luzonite-type InGa$_{3}$N$_{4}$ by HSE06 hybrid DFT -> calculated minimum direct band gap 2.16 eV, calculated electronic band gap E$_{g}$ with SOC included 2.15 eV, D$_{calc}$ 6.40 g/cc, E$_{hull}$ (compound itself excluded from the hull) 74 meV atom⁻¹; vs expt.: In0.25Ga0.75N (alloy, wurtzite, P63mc): band gap 2.71 eV (film, spectroscopic ellipsometry); InGa3N4 (alloy, P63mc): band gap 2.55 eV (film, 105 nm, 295 K, optical transmission)
orthorhombic BaCl$_{2}$ by HSE06 hybrid DFT -> calculated minimum direct band gap 6.35 eV, calculated electronic band gap E$_{g}$ with SOC included 6.29 eV
Cd$_{4}$TeSe$_{3}$ in No. 121 by HSE06 hybrid DFT -> calculated minimum direct band gap 1.47 eV, calculated electronic band gap E$_{g}$ with SOC included 1.28 eV
InGaS3 in Cmc21 by HSE06 hybrid DFT -> calculated minimum direct band gap 2.92 eV, calculated electronic band gap E$_{g}$ with SOC included 2.76 eV; vs expt.: InGaS3 (P61): band gap 2.73 eV (imaging spectroscopic ellipsometry)
CaIn$_{2}$I$_{8}$ in No. 12 by HSE06 hybrid DFT -> calculated minimum direct band gap 2.65 eV
delafossite CuGaO2 in R-3m by HSE06 hybrid DFT -> calculated minimum direct band gap 3.80 eV, calculated electronic band gap E$_{g}$ with SOC included 2.42 eV, D$_{calc}$ 6.25 g/cc, E$_{hull}$ (compound itself excluded from the hull) -20 meV atom⁻¹; vs expt.: band gap 2.55 eV (powder, optical absorption), density 6.034 g/cm³ (X-ray); CuGaO2 (Pna21): band gap 1.47 eV (powder, diffuse reflectance absorption edge)
Be$_{2}$Sn$_{2}$AsP$_{3}$ in No. 5 by HSE06 hybrid DFT -> calculated minimum direct band gap 1.59 eV
π-GdBO$_{3}$ in No. 15 by HSE06 hybrid DFT -> calculated minimum direct band gap 7.01 eV
AgAlTe2 in I-42d by HSE06 hybrid DFT -> calculated minimum direct band gap 2.12 eV, calculated electronic band gap E$_{g}$ with SOC included 1.92 eV; vs expt.: band gap 2.27 eV, band gap 2.2 eV (chalcopyrite)
BiTiNbO$_{6}$ in No. 33 by r2SCAN+U -> calculated minimum direct band gap 2.80 eV
Bi$_{4}$Te$_{3}$S$_{3}$ in No. 160 by HSE06 hybrid DFT -> calculated minimum direct band gap 0.62 eV, calculated electronic band gap E$_{g}$ with SOC included 0.11 eV; vs expt.: Bi2Te1.5S1.5 (alloy, R-3m): band gap 0.2 eV (ARPES at 10-80 K)
SrCeN$_{2}$ in No. 166 by HSE06 hybrid DFT -> calculated minimum direct band gap 2.10 eV, calculated electronic band gap E$_{g}$ with SOC included 2.02 eV